At the RPBE level, rock-salt TiN shows a DOS near E$_{F}$ (about ±0.2 eV) of 0.444 states/eV per atom, a Fermi-surface average of v$_{F}$ of 6.749 10⁵ m/s, a Drude ħω_p (rms average over x, y and z) of 7.488 eV and a mean ρ$_{0}$ × λ over crystal directions of 6.147 10⁻¹⁶ Ω m². Measurements on it find a plasma energy of 7 eV. According to PET-MAD-S 1.6 (machine-learned potential), A15 Ta$_{3}$Au (space group Pm$\bar{3}$n, No. 223) has a cell volume per atom of 17.7 Å^3/atom. In the lab, Ta3Au (Pm-3n) shows a volume of 17.78 Å³/atom (diffraction). According to PW91, D022 VAl$_{3}$ (remark: doubtful) has a DOS near E$_{F}$ (about ±0.2 eV) of 0.205 states/eV per atom. According to PBE, rock-salt SrS (under +4.5% shear between [001] and [110]) has a directional harmonic mean hole mass ⟨1/m$_{h}$*⟩⁻¹ of 0.557 mₑ, a strain energy per atom of 4.751 meV/atom and a stress in shear of 1.208 GPa.